ordered Ga0.5Al0.5N (P3m1); HSE06@PBE; calculated minimum direct energy gap: 4.287 eV
thortveitite-type indium germanate, (110) slab, slab thickness = 16.0 Å; MACE-MPA-0 (machine-learned potential); surface energy: 0.75 J/m^2
Mg3Cd3TeS5 (P31m); PET-MAD-S 1.6+D3(BJ) (machine-learned potential); compression modulus: 56 GPa
theta-alumina; PBE+D3; calculated band-gap energy: 4.56 eV; vs experimental value: band gap = 7.4 eV (θ)
ZnAl2O4 (I41/amd), Pb substituting for Al, 1 in 8; PBEsol (remark: doubtful); total magnetic moment per cell: 0.061 μB; maximum site-projected spin moment: 0.014 μB
Mg3Al2O6 (R3m), Sb atom occupying a Mg lattice site (site 2 of 3), 1 of 12 replaced; PBEsol; cell length a: 3.156 Å; unit-cell parameter c: 41.32 Å; average distance from the dopant site to its 4 nearest neighbors: 2.199 Å; per-atom volume change ΔV/V0: 2.793 %
In2GaTe2Se (P3m1); PBEsol; DOS within ~0.4 eV of EF: 0.412 states/eV per atom
cubic barium titanate; LAK; orientationally averaged effective hole mass (harmonic average): 1.217 m_e
ordered W0.5Mo0.5O3 (Pmc21), 2D sheet, 1 layer thick; PBE0@PBE (remark: doubtful); EA: 6.89 eV
ordered AlP0.4As0.6 (Imm2), (100) slab, slab thickness = 7.9 Å; HSE06@PBE; calculated band-gap energy: 1.95 eV
Bi2InSbS2Te4, Zr atom occupying a Bi lattice site (site 2 of 2) in a sheet, 1 of 4 replaced; r2SCAN (remark: doubtful); ΔE_sub: -2.49 eV
YTi2AlN4 (P-42m); PBE (remark: doubtful: it includes the strain energy of another functional's geometry); ΔEf: -1.23 eV per atom
BiSb3Se2S4 (Pm); rev-vdW-DF2; calculated density: 5.552 g/cc; mean distance to the closest neighbouring atom: 2.739 Å; cell length a: 6.911 Å; unit-cell edge length b: 3.986 Å; unit-cell parameter c: 18.85 Å; β (conventional cell): 97.50 °
Cu3Au-type Pt3Zn, (111) slab, slab thickness = 4.5 Å; r2SCAN (remark: doubtful: it includes the strain energy of another functional's geometry); surface energy: 1.60 J/m^2
Ga4PAs2Sb (Pmm2); GFN1-xTB (tight binding); atomic volume: 24.7 A^3/atom
wurtzite GaSb (P63mc), (10-10) surface, 14.9 Å film; PW91; valence band maximum below the vacuum level: 4.46 eV; vs experimental value: GaSb (F-43m): ionisation energy = 4.8 eV (photoemission threshold)
half-Heusler MgCuBi, neutral Mg-site vacancy, relative to the pure elements, supercell of 24 atoms; PBE+D3; defect formation enthalpy ΔHf: 0.91 eV
indium bismuthide (P4/nmm), (100) slab, slab thickness = 12.2 Å; PBE; work function: 3.97 eV
ordered Ta0.75Nb0.25Se2 (P-6m2), neutral Se-site vacancy (site 4 of 4), relative to the pure elements, supercell of 36 atoms; PET-OMAD-S (machine-learned potential) (remark: doubtful: it includes the strain energy of another functional's geometry); defect formation enthalpy ΔHf: 3.01 eV
Ti8C5 (R-3m); r2SCAN; cell length a: 6.120 Å; unit-cell parameter c: 14.85 Å; vs experimental value: a = 6.115, c = 14.9 Å (trigonal ordered)
ordered Mg0.5Zn0.5O (R-3m), (11-20) slab, slab thickness = 7.6 Å; PBEsol; calculated minimum direct energy gap: 0.763 eV; vs experimental value: Mg0.5Zn0.5O (alloy, P63mc): band gap = 4.5 eV (film)
VWSi4 (C2/m); MACE-MPA-0 (machine-learned potential); ΔEf: -0.39 eV per atom
MgNi2AgGe2 (Pmn21), (100) slab, slab thickness = 4.0 Å; PBE; calculated band-gap energy: 0.00 eV
TaSnS2Se2 (Pm), neutral S antisite on the Se site (next to 2 Sn and 1 Ta), supercell of 24 atoms; PBE+D3(BJ); DOS within ~0.4 eV of EF: 0.324 states/eV per atom